First-principles data

Compound; Space group; Case; Functional; Remark; Result; measured
Ta2Se; P4/nmm; -; vdW-DF3-opt1; -; cell volume per atom 19 Å3/atom; volume = 18.67 Å³/atom (diffraction)
ScAgSiSn; Pmmm; -; WC; -; "DOS within ~0.2 eV of E_F 0.442 states/eV per atom; mean Fermi velocity ⟨v_F⟩ 6.618 10⁵ m/s"; -
MgIn2GeN4; I-42m; -; r2SCAN meta-GGA; -; "density ρ 5.840 g/cm³; mean NN distance 1.976 angstrom; a-axis lattice constant 4.838 angstrom; length of lattice vector c 9.294 angstrom; average nearest-neighbor distance at the 4-coordinate Mg site 2.119 angstrom"; -
YIn2S3; P-3m1; -; WC; -; "DOS within ~0.2 eV of E_F 0.377 states/eV per atom; polycrystalline shear modulus in the Voigt-Reuss-Hill approximation 24.27 GPa; polycrystalline Young's modulus (Hill) 63.00 GPa; stiffness matrix element C11 81.77 GPa; stiffness matrix element C12 27.57 GPa; stiffness matrix element C13 39.71 GPa"; -
TaNb3C2As2; P3m1; constrained to the TaNb3C2P2 lattice; WC; -; DOS within ~0.2 eV of E_F 0.309 states/eV per atom; -
SrScGa; P4/nmm; -; HSE06 hybrid DFT; -; cell volume per atom 29 Å3/atom; -
CuHg2GaSe4; I-4; -; HISS+SOC; -; computed band gap E_g 0.8 eV; -
YAgSe2; P-3m1; -; LDA (VWN); -; orientationally averaged effective hole mass (harmonic average) 0.277 m0; -
Mo2GaC MAX phase; P63/mmc; -2% uniaxial strain along [1-100]; PET-OMat-S (machine-learned potential); without LO-TO splitting; ω_max(Γ) 604 cm⁻¹; -
YbPdCu4; F-43m; -; DFT (PBEsol); doubtful: two programs disagree under PBEsol; ΔE_f -0.3 eV atom⁻¹; -
Hf3Pt2Au; P4/mmm; -; OFR2; -; ΔE_f -0.8 eV atom⁻¹; -
Rb2Li4PSb; Pmm2; -; DFT (PBEsol); without LO-TO splitting; ω_max(Γ) 451 cm⁻¹; -